| crystal | space group | system | lab value | method | remark | result |
|---|---|---|---|---|---|---|
| Ga4PN2Sb | R3m | - | - | PET-OMAD-S (machine-learned potential) | - | ΔEf -0.16 eV per atom |
| CsScGeBr6 | P312 | P = 4 GPa | - | DSH | - | calculated band gap 4.34 eV |
| PtNbSe4 | P2/m | - | - | rVV10 | - | calculated band gap 0.00 eV |
| Sr2HfO3F2 | P4/nmm | - | - | r²SCAN | - | mean atomic volume 15.4 A^3/atom |
| RbKMgH4 | I4mm | - | - | PET-OMAD-S (machine-learned potential) | - | mean atomic volume 16.1 A^3/atom |
| B2 cobalt monosilicide | - | -0.5% uniaxial deformation along [001] | unstrained CoSi (P213): highest zone-centre phonon = 420 cm⁻¹ (single crystal, infrared reflectivity) | PET-OMat-S (machine-learned potential) | without LO-TO splitting | highest optical phonon frequency at Γ 267 cm-1 |
| ordered CdSe0.2Te0.8 | Imm2 | - | - | r²SCAN | - | unit-cell edge length a 4.580 Å; cell parameter along the b axis 22.91 Å; unit cell dimension c 6.458 Å; density 5.644 g/cm³; avg. NN distance rNN 2.767 Å |
| BaBO3 | P1 | - | - | r²SCAN | - | mean atomic volume 15.7 A^3/atom |
| ordered Hg0.5Zn0.5BeSSe | Cmm2 | - | - | HISS | - | directionally averaged hole effective mass (harmonic mean) 0.384 m_e; modulus of rigidity (Hill average) 37.92 GPa; isotropic Young's modulus in the Voigt–Reuss–Hill (VRH) scheme 97.99 GPa; highest Gamma-point phonon wavenumber of the calculated cell 531.2 cm-1; enthalpy of mixing ΔH_mix from the Cmm2 end members HgZn3S2Se2 and HgBe3S2Se2 3.213 meV per atom; polycrystalline Poisson's ratio ν (Hill average) 0.292 |
| 4H-Ag | P63/mmc | -2% biaxial strain in the (0001) plane | - | optB88-vdW | without LO-TO splitting | highest optical phonon frequency at Γ 183 cm-1 |
| monoclinic InVO4 | C2/m | - | InVO4 (Cmcm): volume = 13.53 Å³/atom (diffraction) | MACE-MPA-0 (machine-learned potential) | - | mean atomic volume 14.5 A^3/atom |
| ordered In0.5Ga0.5Y2P3 | Cm | - | - | r²SCAN | - | density 3.825 g/cm³; avg. NN distance rNN 2.575 Å; unit-cell edge length a 14.19 Å; cell parameter along the b axis 4.382 Å; unit cell dimension c 10.14 Å; angle β between the conventional lattice vectors a and c 90.56 ° |
| SrTiF6 (strontium hexafluorotitanate) | R-3m | - | - | SOGGA | - | frequency of the lowest Γ-point optical mode (negative values denote imaginary frequencies) -40.58 cm-1; average electronic part of the relative permittivity 2.687; static refractive index n(0) averaged over directions 1.639; birefringence Δn (ne − no) 0.045 |
| Ti2V2Ir | I4/mmm | - | - | LDA | - | mean atomic volume 13.8 A^3/atom |
| Zr3TiNb2N6 | C2/m | - | - | PBEsol | - | isotropic aggregate VP 8.246 km/s; transverse sound velocity vt of the polycrystalline aggregate 4.670 km/s; Debye characteristic temperature from elastic data 695.8 K |
| HfCu3Se4 | P-43m | - | - | r2SCAN+SOC | - | average DOS within approximately ±0.4 eV of the Fermi level 0.691 states/eV per atom |
| KRb3Cl4F4 | Amm2 | - | - | PBEsol | - | mean atomic volume 23.7 A^3/atom |
| Cu2CdSnSeSTe2 | Cm | - | - | LDA | - | average DOS within approximately ±0.4 eV of the Fermi level 0.143 states/eV per atom; highest Gamma-point phonon wavenumber of the calculated cell 292.4 cm-1 |
| Sc2SSe2 | Immm | - | - | r²SCAN | - | directionally averaged hole effective mass (harmonic mean) 0.333 m_e |
| KAg3ZrSe4 | P-43m | - | - | HSE06 | - | calculated lowest direct bandgap 2.818 eV |
| MgCdHgS3 | P-4m2 | - | - | PET-OMAD-S (machine-learned potential) | - | frequency of the lowest Γ-point optical mode (negative values denote imaginary frequencies) 23.94 cm-1; average lattice thermal conductivity at 300 K 2.151 W/mK; κL (⊥ c, 300 K) 2.644 W/mK; lattice thermal conductivity κL along c at 300 K 1.166 W/mK; directionally averaged lattice thermal conductivity at 300 K without isotope scattering 2.186 W/mK |
| YPd2Al3 | P6/mmm | - | - | vdW-DF3-opt2 | without LO-TO splitting | highest optical phonon frequency at Γ 453 cm-1 |
| AuRhO2 | P63/mmc | - | - | rSCAN | doubtful: it includes the strain energy of another functional's geometry | ΔEf -0.58 eV per atom |
| Ti2Ge2O7 | C2/m | - | - | MACE-MPA-0 (machine-learned potential) | doubtful: it relaxed to a cell whose proportions differ from the given one's by over 8% | mean atomic volume 12.2 A^3/atom |
| Ga7P5Sb2 | R3m | - | - | PBEsol | - | bulk elastic modulus 71 GPa |
| Ti2CSi MAX phase | - | biaxially strained by +1% in the (0001) plane | - | r²SCAN | - | strain along the (0001) plane normal -0.590 % |
| GeSiCSn | P-4m2 | - | - | r²SCAN | - | calculated band gap 0.00 eV |
| ordered AlP0.5As0.5 | I-42d | - | - | r²SCAN | - | directionally averaged hole effective mass (harmonic mean) 0.318 m_e |
| PtAg3 | Pm-3m | +2% biaxial strain in the (111) plane, other dimensions held | - | EAM (force field) | without LO-TO splitting | highest optical phonon frequency at Γ 179 cm-1 |
| Cd2SrWO6 | C2/m | - | - | r²SCAN | - | ΔEf -2.08 eV per atom |
| RbCd4P2As | R-3m | +1.5% biaxial strain in the (0001) plane, other dimensions held | - | MACE-MPA-0 (machine-learned potential) | without LO-TO splitting | highest optical phonon frequency at Γ 240 cm-1 |
| NaO2F2 | C2/m | - | - | PBEsol | - | mean atomic volume 13.2 A^3/atom |